First-principles data

Crystal & Symmetry & System & Method & Remark & Result & experiment \\
\hline
zirconium vanadium silicide (ZrVSi4) & P2/c, monoclinic & - & GGA-PBEsol & - & theoretical density 4.896 g/cm^3; average nearest-neighbor distance 2.508 Å; lattice constant a 4.810 Å; lattice parameter b 8.589 Å; c-axis length 4.804 Å; angle between the a and c axes of the conventional cell 119.6 degrees & - \\
HgCo2O3 & Cm & - & GGA-PBE & - & theoretical density 7.084 g/cm^3; average nearest-neighbor distance 1.940 Å; lattice constant a 11.74 Å; lattice parameter b 3.357 Å; c-axis length 8.872 Å; angle between the a and c axes of the conventional cell 100.7 degrees & - \\
ordered AlSb0.75P0.25 & P-43m, cubic & - & r²SCAN & - & theoretical density 3.874 g/cm^3; average nearest-neighbor distance 2.523 Å; lattice constant a 6.001 Å; mean Al-site bond distance (CN = 4) 2.601 Å & - \\
Ag-Cu-Au-Sn compound AgCu3Au2Sn2 & Amm2, orthorhombic & - & GGA-PBE & - & theoretical density 11.12 g/cm^3; average nearest-neighbor distance 2.797 Å; lattice constant a 4.429 Å; lattice parameter b 6.074 Å; c-axis length 10.32 Å; mean Au-site bond distance (CN = 12) 2.909 Å & - \\
InBi & F-43m & -1.6% biaxial strain in the (110) plane & GGA-PBE & - & theoretical density 6.797 g/cm^3; average nearest-neighbor distance 2.945 Å; d_min(In–first shell) 2.945 Å; maximum first-shell bond length around indium 2.959 Å; out-of-plane strain normal to (110) 1.464 % & - \\
ordered Cd0.5Mg0.25Zn0.25S & P2221, orthorhombic & - & GGA-PBEsol & - & theoretical density 4.050 g/cm^3; average nearest-neighbor distance 2.406 Å; lattice constant a 5.677 Å; lattice parameter b 11.31 Å; c-axis length 5.654 Å; mean S-site bond distance (CN = 4) 2.454 Å & - \\
BaGeCl4 & P4/nmm, tetragonal & - & rev-vdW-DF2 & - & theoretical density 3.644 g/cm^3; average nearest-neighbor distance 2.719 Å; lattice constant a 5.209 Å; c-axis length 11.81 Å; Cl-site bond distance averaged over the first neighbor shell 3.175 Å & - \\
HgZnAsI & P3m1, trigonal & - & PBE+D3(BJ) & - & theoretical density 6.633 g/cm^3; average nearest-neighbor distance 2.612 Å; lattice constant a 4.228 Å; c-axis length 7.564 Å; Hg-site bond distance averaged over the first neighbor shell 2.529 Å & - \\
Ga5AlN5P & Cm, monoclinic & - & GGA-PBE & - & theoretical density 5.107 g/cm^3; average nearest-neighbor distance 1.989 Å; lattice constant a 12.27 Å; lattice parameter b 3.317 Å; c-axis length 7.923 Å; angle between the a and c axes of the conventional cell 106.1 degrees & - \\
strontium chromium rhenium oxide (Sr2CrReO6) & Fm-3m, cubic & (001) in-plane biaxial strain of -1% & GGA-PBE & doubtful & theoretical density 7.027 g/cm^3; average nearest-neighbor distance 2.112 Å; d_min(Sr–first shell) 2.755 Å; maximum first-shell bond length around strontium 2.780 Å; out-of-plane strain normal to (001) 0.781 % & - \\
lithium tantalum vanadium nitride (Li2TaVN4) & C2/m, monoclinic & - & DFT-LDA & - & theoretical density 6.798 g/cm^3; average nearest-neighbor distance 2.014 Å; lattice constant a 9.950 Å; lattice parameter b 2.946 Å; c-axis length 5.097 Å; angle between the a and c axes of the conventional cell 99.37 degrees & - \\
NbWMoC3 & P-6m2 & P-6m2 order with 14% unlike pairs & GGA-PBE & - & theoretical density 10.45 g/cm^3; average nearest-neighbor distance 2.207 Å; lattice constant a 2.960 Å; c-axis length 17.13 Å & - \\
Th-Pd-Sn compound ThPdSn & F-43m, cubic & - & r²SCAN & - & theoretical density 9.747 g/cm^3; average nearest-neighbor distance 2.935 Å; lattice constant a 6.779 Å; mean Pd-site bond distance (CN = 8) 2.935 Å & - \\
strontium calcium tantalum oxide (Sr2CaTa3O9) & Cmmm, orthorhombic & - & DFT-LDA & - & theoretical density 7.907 g/cm^3; average nearest-neighbor distance 2.153 Å; lattice constant a 5.641 Å; lattice parameter b 16.90 Å; c-axis length 3.974 Å; mean Ta-site bond distance (CN = 6) 1.991 Å & - \\
alpha-CsCl & Pm-3m, cubic & (001) in-plane biaxial strain of -1.5% & GGA-PBEsol & - & theoretical density 4.237 g/cm^3; average nearest-neighbor distance 3.500 Å; d_min(Cl–first shell) 3.500 Å; maximum first-shell bond length around chlorine 3.500 Å; out-of-plane strain normal to (001) 0.784 % & unstrained CsCl (CsCl structure, Pm-3m): density = 3.988 g/cm³ (298 K, X-ray density, X-ray diffraction) \\
B2NSb & P-6m2 & - & rev-vdW-DF2 & - & theoretical density 4.247 g/cm^3; average nearest-neighbor distance 1.940 Å; lattice constant a 3.361 Å; mean Sb-site bond distance (CN = 3) 1.940 Å & - \\
Rb2SnF6 & P-3m1 & - & GGA-PBE & - & theoretical density 4.086 g/cm^3; average nearest-neighbor distance 2.232 Å; lattice constant a 6.186 Å; c-axis length 4.949 Å; mean Sn-site bond distance (CN = 6) 2.010 Å & - \\
zinc telluride (ZnTe) & P63mc, hexagonal & - & r²SCAN & - & theoretical density 5.603 g/cm^3; average nearest-neighbor distance 2.646 Å; lattice constant a 4.318 Å; c-axis length 14.17 Å; mean Te-site bond distance (CN = 4) 2.648 Å & ZnTe (zincblende, F-43m): density = 5.72 g/cm³ (300 K) \\
CsCl-type RuSi & Pm-3m & -1.5% uniaxial strain along [001] & GGA-PBEsol & - & theoretical density 8.735 g/cm^3; average nearest-neighbor distance 2.517 Å; d_min(Si–first shell) 2.517 Å; maximum first-shell bond length around silicon 2.517 Å; average strain perpendicular to the loading direction 0.338 % & unstrained RuSi (β, B2, Pm-3m): density = 8.5 g/cm³ \\
tetragonal CaSi2 & - & - & GGA-PBEsol & - & theoretical density 2.660 g/cm^3; average nearest-neighbor distance 2.548 Å; lattice constant a 4.223 Å; c-axis length 13.48 Å; shortest distance between calcium and a neighbouring atom 3.067 Å & density = 2.58 g/cm³ (α-ThSi2 type, high-pressure high-temperature synthesised form, X-ray diffraction), a = 4.283, c = 13.52 Å \\
hafnium oxide (HfO2) & I41/amd, tetragonal & - & r²SCAN & - & theoretical density 3.914 g/cm^3; average nearest-neighbor distance 1.936 Å; lattice constant a 6.323 Å; c-axis length 8.935 Å; shortest distance between hafnium and a neighbouring atom 1.936 Å & HfO2 (tetragonal, P42/nmc): density = 10 g/cm³ (high-temperature form) \\
Na-Pb compound NaPb & Pm-3m, cubic & - & GGA-PBE & - & theoretical density 6.701 g/cm^3; average nearest-neighbor distance 3.334 Å; lattice constant a 3.849 Å; mean Na-site bond distance (CN = 8) 3.334 Å & - \\
Fe3Ir6GeSi2 & P-3m1, trigonal & - & GGA-PBEsol & - & theoretical density 15.26 g/cm^3; average nearest-neighbor distance 2.498 Å; lattice constant a 4.191 Å; c-axis length 10.37 Å; Ir-site bond distance averaged over the first neighbor shell 2.714 Å & - \\
cesium sodium nickel fluoride (CsNaNiF4) & I4mm, tetragonal & - & GGA-PBEsol & - & theoretical density 4.073 g/cm^3; average nearest-neighbor distance 2.167 Å; lattice constant a 4.049 Å; c-axis length 14.46 Å; mean Cs-site bond distance (CN = 9) 3.034 Å & - \\
ordered In0.25Ga0.5Al0.25Te & P3m1, trigonal & - & PBE+D3(BJ) & - & theoretical density 5.265 g/cm^3; average nearest-neighbor distance 2.635 Å; lattice constant a 4.122 Å; c-axis length 33.94 Å; mean Te-site bond distance (CN = 3) 2.723 Å & - \\
tantalum vanadium sulfide (TaVS5) & C2/m, monoclinic & - & GGA-PBE & - & theoretical density 3.301 g/cm^3; average nearest-neighbor distance 2.241 Å; lattice constant a 9.495 Å; lattice parameter b 8.006 Å; c-axis length 10.44 Å; angle between the a and c axes of the conventional cell 96.01 degrees & - \\
copper tin oxide (CuSnO2) & P4mm, tetragonal & - & PBE+D3(BJ) & - & theoretical density 5.909 g/cm^3; average nearest-neighbor distance 2.036 Å; lattice constant a 3.862 Å; c-axis length 4.036 Å; mean Cu-site bond distance (CN = 4) 1.964 Å & - \\
fcc Co & - & - & GGA-PBEsol & - & theoretical density 9.404 g/cm^3; average nearest-neighbor distance 2.451 Å; lattice constant a 3.466 Å; mean Co-site bond distance (CN = 12) 2.451 Å & density = 8.8 g/cm³ (fcc, 298 K), a = 3.55 Å (β, fcc) \\
rubidium chromium hydride (Rb3CrH6) & I4/mmm, tetragonal & - & GGA-PBEsol & - & theoretical density 3.133 g/cm^3; average nearest-neighbor distance 2.048 Å; lattice constant a 5.911 Å; c-axis length 9.542 Å; H-site bond distance averaged over the first neighbor shell 1.733 Å & - \\
ordered CdSe0.2Te0.8 & I-4, tetragonal & - & GGA-PBEsol & - & theoretical density 5.807 g/cm^3; average nearest-neighbor distance 2.729 Å; lattice constant a 10.13 Å; c-axis length 6.412 Å; mean Cd-site bond distance (CN = 4) 2.777 Å & - \\
chalcopyrite MgSiAs2 & - & - & GGA-PBEsol & - & theoretical density 3.591 g/cm^3; average nearest-neighbor distance 2.425 Å; lattice constant a 5.936 Å; c-axis length 10.62 Å; mean As-site bond distance (CN = 2) 2.361 Å & a = 5.908, c = 10.6 Å \\
ruthenium vanadium oxide (RuVO4) & Cmmm, orthorhombic & - & GGA-PBE & - & theoretical density 5.836 g/cm^3; average nearest-neighbor distance 1.923 Å; lattice constant a 6.574 Å; lattice parameter b 6.666 Å; c-axis length 2.805 Å; mean V-site bond distance (CN = 6) 1.911 Å & - \\